DFT results

Q: What does DFT (PBE) give for the neutral Os vacancy (V_Os) in MoSi2-type OsAl₂ (-1.6% biaxial strain in the (001) plane, 27-atom supercell)?
A: The average outward displacement of the defect's nearest neighbors is -0.031 angstrom and the maximum change in position of a host atom is 0.079 angstrom.

Task: estimate the vdW-DF-cx result for Si₅C₂Ge₃ in I4̄m2.
Answer: DOS near E_F (about ±0.2 eV) 0.084 states/eV per atom

Task: estimate the PBE+U result for MgFe2O4 in Fd-3m (remark: not the ground state).
Answer: largest local spin magnetic moment μ_spin 4.166 μ_B
In experiments on it, the ordered moment is 2.48 μB (spinel, for Fe, Fe3+ on octahedral B site, 14 mol% Mg on A sites, neutron diffraction).

Task: estimate the PET-OMAD-S (machine-learned potential) result for a SiO₂(010) slab in Pna2₁ (film thickness 10.7 Å).
Answer: surface energy σ 1.99 J/m^2
Experiment gives SiO2 (phase not stated) a mean surface energy of 0.287 J/m².

Task: estimate the DFT (PBEsol) result for vanadium incorporated on the Zr sublattice in zirconium tantalum nitride ZrTaN₂ in P6̄m2 (site fraction 1/9).
Answer: cell parameter a 3.023 angstrom, lattice parameter c 5.505 angstrom, mean distance between the dopant and its 6 nearest neighbours 2.204 angstrom and change in cell volume per atom -1.434 %

Q: What does PET-OMat-S (machine-learned potential) give for the neutral Ba vacancy (V_Ba) in Ba-Sr compound Ba₃Sr in P6₃/mmc (24-atom cell, Sr-rich growth conditions)?
A: The ΔE_f is 0.81 eV.

Q: What does DFT (PBE) give for the (110) facet of magnesium cadmium zinc oxide Mg₂CdZnO₄ in P4mm (film thickness 6.6 Å)?
A: The mean NN distance is 2.101 angstrom, the z_max − z_min of the slab's atomic positions is 4.892 angstrom and the minimum distance between any two atoms is 2.036 angstrom.

Task: estimate the DFT (PBE) result for a LiNiSSe(112̄0) slab in P3m1 (film thickness 5.2 Å).
Answer: DOS near E_F (about ±0.2 eV) 0.700 states/eV per atom

Task: estimate the DFT (PBE) result for the (010) facet of V-Pt-Ni compound VPtNi in Imm2 (film thickness 5.5 Å).
Answer: surface energy σ 2.76 J/m^2

Task: estimate the DFT (PBEsol) result for the gallium aluminum antimonide Ga₃Al₂Sb₅ in Imm2.
Answer: formation energy -0.11 eV per atom

Q: What does DFT-LDA give for MnBiSe₂I in C2/m?
A: The magnetization M is 1.00 μ_B/atom.

Task: estimate the DFT (PBEsol) result for As incorporated on the C sublattice (As_C) (site 5 of 7) in Si₈C₇Ge in Pm (14.3% As doping).
Answer: mean distance between the dopant and its 4 nearest neighbours 2.742 angstrom and change in cell volume per atom 12.46 %

Q: What does r2SCAN+rVV10 give for Ge₇Sn₂Si in Imm2 (remark: doubtful: it includes the strain energy of another functional's geometry)?
A: The alloy formation enthalpy from the Cm parent compounds Ge₇Si₃ and Ge₇Sn₃ is 17.77 meV per atom.

Q: What does DFT (PBE) give for rock salt LuSe in Fm3̄m?
A: The mean atomic volume is 22.4 Å^3/atom.
Experimentally, LuSe (Fm-3m) has a volume of 21.67 Å³/atom (diffraction).

Task: estimate the DFT-LDA result for the Ba-Ca-Al-Ga compound BaCaAl₄Ga₄ in Cmmm.
Answer: calculated band gap 0.00 eV

Task: estimate the MACE-MPA-0 (machine-learned potential) result for neutral interstitial Th (Thᵢ) in thorium rhodium silicide ThRhSi₃ in I4mm (25-atom simulation cell, with respect to the elemental phases).
Answer: ΔE_f 6.49 eV